| Formula | Space group | System | Functional | Result | observed |
|---|---|---|---|---|---|
| beta-TaNO | P21/c | - | DFT-PBE | cell parameter a 5.009 angstrom; b-axis lattice constant 5.066 angstrom; c 5.226 angstrom | a = 4.967, b = 5.035, c = 5.183 Å (baddeleyite (monoclinic), 300 K, powder XRD, on the paper's own axes) |
| Li6O2ClBr | P4/mmm | Ni substituting for Li (site 2 of 3), 1 in 18 | DFT-r2SCAN | cell parameter a 3.904 angstrom; c 7.838 angstrom; ⟨d⟩ from the doped site to its 2 NNs 1.962 angstrom; lattice volume change on a per-atom basis 0.495 % | - |